Calculated properties

We ran LDA on CdI2-type SnSe2 and found that its volume is 24.9 Å³ per atom. Experimentally, SnSe2 (P-3m1) has a volume of 25.74 Å³/atom (diffraction).
When cubic SrTiO3 in Pm-3m is calculated with PW91, the volume is 12.2 Å³ per atom. When SrTiO3 (Pm-3m) is measured, the volume is 11.91 Å³/atom (diffraction).
When NaZnAs in #129 is calculated with r2SCAN, the volume is 20.2 Å³ per atom.
When AlBN2 in #26 is calculated with AM05, the volume is 8.1 Å³ per atom.
When Ga2PSb in P3m1 is calculated with PBEsol, the volume is 24.1 Å³ per atom.
When α-SnO in #129 is calculated with vdW-DF-cx, the volume is 17.9 Å³ per atom. In experiments on it, the volume is 17.46 Å³/atom (diffraction).
We ran PBEsol on marcasite FeTe2 and found that its volume is 20.3 Å³ per atom. Measurements on it find a volume of 21.44 Å³/atom (diffraction).
When Na2Bi2SeS3 in #44 is calculated with SevenNet-l3i5 (machine-learned potential), the volume is 24.8 Å³ per atom.
When InGa3Al2N6 in #8 is calculated with SevenNet-0 (machine-learned potential), the volume is 12.0 Å³ per atom.
We ran SevenNet-0 (machine-learned potential) on GeSiO4 in #31 and found that its volume is 8.9 Å³ per atom.
We ran SCAN on Cs2CaZnBr6 in #225 and found that its volume is 33.0 Å³ per atom.
We ran PBEsol on fcc Co and found that its volume is 10.4 Å³ per atom. Experimentally, it has a volume of 11.17 Å³/atom (diffraction).
When Hf2ZrSSe5 in #8 is calculated with PET-OMAD-S+D3(BJ) (machine-learned potential), the volume is 22.2 Å³ per atom.
When Al2Cu in #12 is calculated with LDA, the volume is 13.8 Å³ per atom. Experiment gives Al2Cu (I4/mcm) a volume of 14.96 Å³/atom (diffraction).
When ZrI4 in #13 is calculated with PBE+D3(BJ) (remark: doubtful), the volume is 39.8 Å³ per atom.
When NiCuAl3 in #156 is calculated with EAM (force field), the volume is 15.9 Å³ per atom.
When PdCoNi in #156 is calculated with PBEsol, the volume is 12.0 Å³ per atom.
We ran PBE on galena (PbS) in Fm-3m and found that its volume is 27.6 Å³ per atom. In experiments on it, the volume is 25.86 Å³/atom (120 K, diffraction).
When Ga3Al2NP4 in #160 is calculated with PET-OMat-S (machine-learned potential), the volume is 19.0 Å³ per atom.
We ran PBEsol on AlBP2 in #115 and found that its volume is 15.7 Å³ per atom.
When Ge in Ia-3 is calculated with GFN1-xTB (tight binding), the volume is 22.6 Å³ per atom. As measured, Ge (Fd-3m) has a volume of 22.64 Å³/atom (298 K, diffraction).
When TaNO in #12 is calculated with PBEsol, the volume is 13.4 Å³ per atom. Measurements on it find a volume of 13.51 Å³/atom (diffraction).
We ran PBE on Ga2Al2NAs2P in #6 and found that its volume is 19.6 Å³ per atom.
We ran MACE-MPA-0 (machine-learned potential) on Zn3CdO4 in #215 and found that its volume is 13.4 Å³ per atom.
We ran PET-OMat-S (machine-learned potential) on CoIrNi6Ge4Si4 in #6 and found that its volume is 13.2 Å³ per atom.
When CaSn in #63 is calculated with PET-MAD-S 1.6 (machine-learned potential), the volume is 30.4 Å³ per atom.
When L10 NiPt is calculated with SevenNet-l3i5 (machine-learned potential), the volume is 13.4 Å³ per atom.
When PtPdSi2 in #31 is calculated with PET-OMat-S (machine-learned potential), the volume is 15.2 Å³ per atom.
We ran r2SCAN on HfSc3N4 in #221 and found that its volume is 11.4 Å³ per atom.
When SnPtS4 in #12 is calculated with PET-OMat-S+D3(BJ) (machine-learned potential), the volume is 20.3 Å³ per atom.
When SiGe in #186 is calculated with SevenNet-0 (machine-learned potential), the volume is 21.9 Å³ per atom.
We ran PBEsol on CdMgTe2 in #156 and found that its volume is 33.8 Å³ per atom.